DFT results

- hafnium palladium silicide HfPdSi (space group P-62m, no. 189), (10-10)-oriented surface, 7.6 Å thick film: DFT-r2SCAN mean density of states in a window of roughly ±0.2 eV centred on EF 0.392 states/eV per atom
- MoGeSi (space group P4/nmm, no. 129), (100)-oriented surface, 13.6 Å thick film: DFT-r2SCAN mean density of states in a window of roughly ±0.2 eV centred on EF 0.225 states/eV per atom
- V-W-Cr compound V5W2Cr (space group I4/mmm, no. 139), (100)-oriented surface, 6.3 Å thick film: DFT-PBEsol mean density of states in a window of roughly ±0.2 eV centred on EF 1.304 states/eV per atom
- Ti-Pt-Zn compound Ti5PtZn2 (space group I4/mmm, no. 139), (100)-oriented surface, 5.7 Å thick film: DFT-HSE06 mean density of states in a window of roughly ±0.2 eV centred on EF 0.961 states/eV per atom
- Ca3PdIn3Sn2 (space group P-62m): BEEF-vdW mean density of states in a window of roughly ±0.2 eV centred on EF 0.305 states/eV per atom
- vanadium ruthenium silicide V5Ru6Si (space group Cmmm, no. 65), (010)-oriented surface, 6.3 Å thick film: DFT-PBEsol mean density of states in a window of roughly ±0.2 eV centred on EF 1.039 states/eV per atom
- Zr-Sn compound Zr3Sn (space group Cmcm, no. 63), (001)-oriented surface, 5.1 Å thick film: MGGAC mean density of states in a window of roughly ±0.2 eV centred on EF 1.087 states/eV per atom
- HfZr2STe5 (space group Cm, no. 8), isolated sheet, 2 ML: HSE03 mean density of states in a window of roughly ±0.2 eV centred on EF 0.159 states/eV per atom
- neptunium copper germanide NpCu2Ge2 (space group I4/mmm, no. 139): DFT-PBEsol mean density of states in a window of roughly ±0.2 eV centred on EF 1.585 states/eV per atom, spin polarization near EF 85.17 %, maximum spin magnetic moment on a single atom 3.561 μ_B; vs experiment: ordered moment = 1.2 μB (ThCr2Si2 type, for Np)
- plutonium arsenide (space group Fm-3m, no. 225): r²SCAN-L mean density of states in a window of roughly ±0.2 eV centred on EF 1.844 states/eV per atom, average Fermi velocity 1.147 10⁵ m/s, spin polarization near EF 96.79 %, maximum spin magnetic moment on a single atom 4.947 μ_B; vs experiment: ordered moment = 0.67 μB (for Pu)
- HfTaS3Se (space group Pm, no. 6), isolated sheet, 3 ML: optB88-vdW mean density of states in a window of roughly ±0.2 eV centred on EF 0.385 states/eV per atom
- Fe-Pd-Au compound FePd3Au (space group C2/c, no. 15), (001)-oriented surface, 9.0 Å thick film: DFT-HSE06 mean density of states in a window of roughly ±0.2 eV centred on EF 0.200 states/eV per atom, spin polarization near EF -9.42 %, maximum spin magnetic moment on a single atom 3.658 μ_B
- Ta5Mo4Pt (space group P4/mmm), (101) surface, 9.5 Å film: optB88-vdW mean density of states in a window of roughly ±0.2 eV centred on EF 0.872 states/eV per atom
- Ca-Ir-In compound CaIrIn2 (space group Cmcm, no. 63), (010)-oriented surface, 10.4 Å thick film: DFT-r2SCAN (remark: doubtful) mean density of states in a window of roughly ±0.2 eV centred on EF 0.462 states/eV per atom
- Sc-Rh-Pd compound Sc4RhPd3 (space group P4/mmm, no. 123), (110)-oriented surface, 9.1 Å thick film: DFT-r2SCAN mean density of states in a window of roughly ±0.2 eV centred on EF 0.568 states/eV per atom
- CuAl8, (100) film, about 8 Å thick ({110} on the underlying cubic axes), with Ga for the outermost Al: BEEF-vdW (remark: doubtful) mean density of states in a window of roughly ±0.2 eV centred on EF 0.357 states/eV per atom
- SrGa5 (space group P6/mmm), (11-20) surface, 11.4 Å film: HSEsol (remark: doubtful) mean density of states in a window of roughly ±0.2 eV centred on EF 0.386 states/eV per atom
- WNiSi (space group Pnma), (001) surface, 13.9 Å film: r²SCAN+rVV10 mean density of states in a window of roughly ±0.2 eV centred on EF 0.556 states/eV per atom
- Ca-Ag compound Ca2Ag (space group P-62m, no. 189), (10-10)-oriented surface, 21.2 Å thick film: GAM (remark: doubtful) mean density of states in a window of roughly ±0.2 eV centred on EF 0.831 states/eV per atom
- Zr-Pd-Al compound Zr2PdAl (space group P4/mmm, no. 123), (110)-oriented surface, 8.5 Å thick film: DFT (LDA) mean density of states in a window of roughly ±0.2 eV centred on EF 1.066 states/eV per atom
- Nb-Ru-Au compound NbRuAu (space group Cmcm, no. 63): vdW-DF mean density of states in a window of roughly ±0.2 eV centred on EF 0.530 states/eV per atom
- vanadium iron antimonide VFeSb (space group P63/mmc, no. 194): DFT-r2SCAN mean density of states in a window of roughly ±0.2 eV centred on EF 1.210 states/eV per atom, spin polarization near EF 11.06 %
- holmium nickel germanide HoNiGe2 (space group Cmcm, no. 63): DFT-PBEsol mean density of states in a window of roughly ±0.2 eV centred on EF 1.381 states/eV per atom, spin polarization near EF -71.70 %, maximum spin magnetic moment on a single atom 3.602 μ_B
- PdCuAsO (space group P4/nmm, no. 129), (100)-oriented surface, 7.8 Å thick film: DFT-HSE06 mean density of states in a window of roughly ±0.2 eV centred on EF 0.159 states/eV per atom